Crystal  Space group  System  experiment  Method  Mean atomic volume [Å3/atom]
Zn2Mg7Te3O18  C2/c  -  -  DFT-r2SCAN  11.1
Ag2O3  Fdd2  non-spin-polarized  Ag2O3 (Fdd2): volume = 12.36 Å³/atom (diffraction)  r2SCAN+D4  12.3
ThMg2Ge2  P-3m1  -  -  r2SCAN+rVV10  23.9
ThCs4O4  C2/m  -  -  DFT-r2SCAN  26.0